First-principles data

PtPdZrGe2 (space group I-4m2) by r2SCAN meta-GGA => mass density 10.42 g/cm^3, average nearest-neighbour interatomic distance 2.557 Å, a-axis lattice constant 4.062 Å, cell parameter along the c axis 10.39 Å, mean bond length at the Ge site for 5-fold coordination 2.453 Å
Cu2SnIn (space group P-6m2), superlattice with a 1 + 1 repeat by r2SCAN meta-GGA => heat of formation -0.01 eV per atom
W2HfN (space group P4/nmm) by HSEsol => electronic density of states near the Fermi level (within about 0.4 eV) 0.377 states/eV per atom
SrH2S2, two-dimensional structure by r2SCAN+D3(BJ) => conduction band minimum below the vacuum level 0.95 eV
BSe, two-dimensional structure, bilayer, parallel stacking, Se over Se by HISS => calculated band gap 3.76 eV
SmMnGa (space group P4/nmm) by SevenNet-l3i5 (machine-learned potential) => mean atomic volume 21.1 Å^3/atom
AgPtRh (space group P2/m), superlattice with a 1 + 1 repeat by rMS-RPBEl => heat of formation 0.09 eV per atom
MnSeTe, sheet, two layers, parallel, Se over Mn by mTASK (remark: doubtful) => E_vac − EF 4.62 eV
Cs2CAs2 (space group C2/m) by r2SCAN+D3(BJ) => average high-frequency dielectric constant 3.893, isotropically averaged refractive index n(λ → ∞) 1.973
HfZrSe2Te2 (space group P-3m1), 2 + 2 superlattice by r2SCAN+D3(BJ) => mass density 6.727 g/cm^3, average nearest-neighbour interatomic distance 2.747 Å, a-axis lattice constant 3.872 Å, cell parameter along the c axis 25.97 Å, mean bond length at the Zr site for 6-fold coordination 2.795 Å, mean bond length at the Hf site for 6-fold coordination 2.773 Å
Cd3Y (space group Fm-3m) by DFT (PBEsol) => heat of formation -0.32 eV per atom
AlTiNa2Te4 (space group P-3m1), superlattice with a 1 + 1 repeat by vdW-DF2 => mean atomic volume 29.3 Å^3/atom
TaHfO4 (space group P2/m) by DFT-LDA => electronic density of states near the Fermi level (within about 0.4 eV) 0.617 states/eV per atom
AuAgTi2 (space group P2/m), superlattice with a 2 + 2 repeat by DFT-LDA (remark: doubtful: the result may owe much to the strain of another method's geometry) => maximum local spin moment 0.565 μB
ordered GeHf0.5Zr0.5O3 (space group Pc), superlattice with a 2 + 2 repeat by ωB97X => calculated band gap 9.53 eV
ordered PtGeTe0.5Se0.5 (space group P21), superlattice with a 4 + 4 repeat by PET-MAD-S 1.6 (machine-learned potential) => mean atomic volume 19.7 Å^3/atom
CsLaCdS3 (space group Cmcm) by WC => onset of the high-absorption region (α ≥ 10/μm) 3.211 eV, R(589 nm) 19.05 %, index of refraction at 589 nm 2.549, k at 589 nm 0.000, index of refraction at 193 nm 1.899, k at 193 nm 1.630
InScTeSe (space group Pm), superlattice with a 1 + 1 repeat by r2SCAN meta-GGA => mean atomic volume 26.6 Å^3/atom
ordered Zr4CuAs0.5P0.5 (space group P4/m), superlattice with a 2 + 2 repeat by DFT-LDA => electronic density of states near the Fermi level (within about 0.4 eV) 0.935 states/eV per atom
ordered Hf0.5Zr0.5Te0.5Se0.5 (space group Pm), superlattice with a 2 + 2 repeat by r2SCAN meta-GGA => mass density 8.784 g/cm^3, average nearest-neighbour interatomic distance 2.779 Å, a-axis lattice constant 6.807 Å, cell length b 3.647 Å, cell parameter along the c axis 14.51 Å, ∠(a, c) of the conventional cell 90.01 degrees
HfZnO3 (space group R3c) by SevenNet-0+D3(BJ) (machine-learned potential) => heat of formation -2.72 eV per atom
TaMoC2 (space group P-6m2), 4 + 4 superlattice by MACE-MPA-0 (machine-learned potential) => mean atomic volume 10.9 Å^3/atom
delafossite AgAlO2 (space group R-3m) by SCAN+rVV10 (remark: doubtful: it includes the strain energy of another functional's geometry) => heat of formation -2.30 eV per atom
full-Heusler AlFeCo2 by r2SCAN meta-GGA => heat of formation -0.41 eV per atom [experiment: AlFeCo2 (alloy, Pm-3m): formation enthalpy = -90 kJ/mol (298 K, high-temperature direct synthesis calorimetry)]
Ni4In3Sn3 (space group P2/c), 2 + 2 superlattice by r2SCAN meta-GGA => mean atomic volume 17.9 Å^3/atom
Pd4YCaSi2P2 (space group P4mm), superlattice with a 1 + 1 repeat by BLYP (remark: doubtful: it includes the strain energy of another functional's geometry) => heat of formation -0.79 eV per atom
CdCaO2 (space group P4/nmm), superlattice with a 4 + 4 repeat by r2SCAN meta-GGA => mass density 5.722 g/cm^3, average nearest-neighbour interatomic distance 2.344 Å, a-axis lattice constant 3.367 Å, cell parameter along the c axis 18.89 Å, mean bond length at the Cd site for 6-fold coordination 2.365 Å, mean bond length at the Ca site for 6-fold coordination 2.383 Å
Al2Pd4NbTi (space group P-6m2), superlattice with a 1 + 1 repeat by DFT-LDA => electronic density of states near the Fermi level (within about 0.4 eV) 0.622 states/eV per atom
CoNiZr4 (space group I422) by DFT (PBEsol) => mean atomic volume 17.6 Å^3/atom
Mg2Zn2Cd2S4TeSe (space group Cm), 2 + 2 superlattice by DFT (PBEsol) => heat of formation -0.82 eV per atom
GaTiZrC (space group Pm), superlattice with a 2 + 2 repeat by DFT (PBEsol) => electronic density of states near the Fermi level (within about 0.4 eV) 0.470 states/eV per atom
NbSeS (space group C2/m) by rMS-RPBEl (remark: doubtful: it includes the strain energy of another functional's geometry) => heat of formation -0.81 eV per atom